Simulation summary

formula & space group & experiment & functional & remark & formation energy [eV/atom] \\
\hline
C$_2$H$_6$N$_{10}$S$_2$ & P$\bar{1}$ & - & r²SCAN+D3(BJ) & doubtful: it includes the strain energy of another functional's geometry & 0.18 \\
In$_8$Pb$_2$AsP$_3$ & Pm & - & vdW-DF2 & - & -0.04 \\
C$_{10}$H$_8$Br$_2$I$_2$N$_2$Pd & P$\bar{1}$ & - & rVV10 & - & -0.14 \\
HfZr$_3$VO$_{10}$ & R3m & - & r2SCAN & - & -3.46 \\
BiAs$_5$Se$_6$Te$_3$ & P3m1 & - & r²SCAN+D3(BJ) & - & -0.06 \\
CuMoO4 & P4/nbm & CuMoO4 (P-1): formation enthalpy -226.6 kcal/mol, or -1.638 eV/atom & MS-PBEl & doubtful: it includes the strain energy of another functional's geometry & -1.14 \\
lutetium oxide & Cmcm & Lu2O3 (Ia-3): formation enthalpy -3.893 eV/atom (powder, 298 K, combustion calorimetry) & PBEsol & - & -3.52 \\
TaMnNi$_6$ & P4/mmm & - & PET-OMat-S (machine-learned potential) & - & -0.25 \\